DFT results

According to GGA-PBEsol, rhombohedral PbCdSeTe in R3m, No. 160 (remark: without LO-TO splitting) has a top optical phonon of 131 cm-1. Measurements on NbC (Fm-3m) find a volume of 11.16 Å³/atom (diffraction). At the PET-MAD-S 1.6 (machine-learned potential) level, rock-salt NbC in Fm-3m, No. 225 shows a volume of 11.4 Å³/atom. At the PET-OMAD-S (machine-learned potential) level, zinc-blende SnC shows a volume of 15.9 Å³/atom. According to GGA-PBEsol, monoclinic ordered In0.5Ga0.25Al0.25Sb0.25As0.75 in Cm, No. 8 (uniaxial strain ε = -3% along [100]) has a longest distance from Al to its first shell of neighbours of 2.542 Å and a mean transverse strain of 0.808 %. According to GGA-PBEsol, orthorhombic ordered Hg0.5Cd0.5Se0.5Te0.5 in Pmm2, No. 25 has a density of 6.856 g/cm³, a mean distance to the nearest neighbour of 2.702 Å, a lattice constant a of 4.473 Å, a lattice constant b of 4.475 Å, a lattice constant c of 6.287 Å and a mean distance from the Cd site to its 4 nearest neighbours of 2.728 Å. Experiment gives unstrained SnO2 (rutile, P42/mnm) a highest zone-centre phonon of 776 cm⁻¹ (single crystal, B2g, Raman). According to GGA-PBE, tetragonal SnO2 in P42/nmc, No. 137 (same cell size and shape as ZrO2) (remark: without LO-TO splitting) has a top optical phonon of 673 cm-1. At the GGA-PBE level, a nanosheet of CrI3 shows a net moment of 0.75 μB/atom. At the GGA-PBEsol level, rhombohedral ordered Mg0.5Zn0.5O in R-3m, No. 166 (uniaxial strain ε = -0.8% along [1-100]) shows a static permittivity of 16.0. At the SevenNet-0 (machine-learned potential) level, rhombohedral Mg2Sn3O5 in R3m, No. 160 (remark: without LO-TO splitting) shows a top optical phonon of 521 cm-1. According to revPBE+D3(BJ), a nanosheet of Sb2PCl2I has an electron affinity of 3.84 eV. At the HSE03 level, monoclinic ordered SbCl1.5Br1.5 in Pm, No. 6 shows a calculated band gap of 3.48 eV. At the rev-vdW-DF2 level, rhombohedral KAsO2 in R-3m, No. 166 shows a hole mass (harmonic mean over directions) of 1.957 m_e. At the SevenNet-l3i5 (machine-learned potential) level, orthorhombic Ag6GaSb in Pmm2, No. 25 (uniaxial strain ε = -1.5% along [100]) shows a volume of 18.9 Å³/atom. At the vdW-DF-cx level, AgCuAu2Sn2 in Immm (+2% biaxial strain in the (010) plane, other dimensions held) (remark: doubtful: it relaxed to a cell whose proportions differ from the given one's by over 8%) shows a density of states within about 0.2 eV of the Fermi level of 0.337 states/eV per atom, an energy relative to the unstrained cell of 10.08 meV/atom and a mean in-plane stress, positive in tension of 3.991 GPa. According to GGA-PBE, PbNiCo2O4 in P2/m has an energy of formation of -0.79 eV/atom. According to GGA-PBE, orthorhombic CoPtF4 in Cmmm, No. 65 (same cell size and shape as CoNiF4) (remark: doubtful: the run may have ended in a false, metastable or unconverged electronic or spin state) has a density of states within about 0.2 eV of the Fermi level of 0.349 states/eV per atom, a spin polarisation near the Fermi level of -89.97 % and a largest spin moment on one atom of 2.402 μB. At the PET-OMAD-S (machine-learned potential) level, chalcopyrite AgAlS2 shows a shear modulus (Hill average) of 18.58 GPa, a Young's modulus (Hill average) of 51.29 GPa, an elastic constant C11 of 90.10 GPa, an elastic constant C12 of 65.94 GPa, an elastic constant C13 of 61.66 GPa and an elastic constant C33 of 84.57 GPa. According to GGA-PBE, cubic LuIn3 in Pm-3m, No. 221 has a density of states within about 0.2 eV of the Fermi level of 0.412 states/eV per atom, a shear modulus (Hill average) of 22.87 GPa, a Young's modulus (Hill average) of 60.03 GPa, an elastic constant C11 of 81.17 GPa, an elastic constant C12 of 39.42 GPa and an elastic constant C44 of 24.31 GPa. At the GGA-PBEsol level, hexagonal ordered Ta0.5Nb0.5InSe2 in P-6m2, No. 187 (under 4.5 GPa) shows a volume of 21.3 Å³/atom. At the PBE+D3(BJ) level, rhombohedral BiSbSTe2 in R3m, No. 160 shows an energy of formation of -0.27 eV/atom. According to GGA-PBEsol, rhombohedral YLu2ScO6 in R3, No. 146 ((11-20) plane strained biaxially by +1%) has a mean electron mass of 0.50 m_e. According to HSE06@PBE, a nanosheet of PbI2 has a calculated band gap of 3.20 eV. According to HSE06@PBE, a nanosheet of WTe2 (+3% uniaxial strain along the shortest lattice vector) has an ionization energy of 4.80 eV. When CuCo2O4 (Fd-3m) is measured, a = 8.055 Å (cubic). According to GGA-PBE, CuCo2O4 spinel has a lattice constant a of 8.124 Å, a density of 6.080 g/cm³, a mean distance to the nearest neighbour of 1.925 Å, a shortest distance from O to its first shell of neighbours of 1.917 Å and a longest distance from O to its first shell of neighbours of 1.969 Å.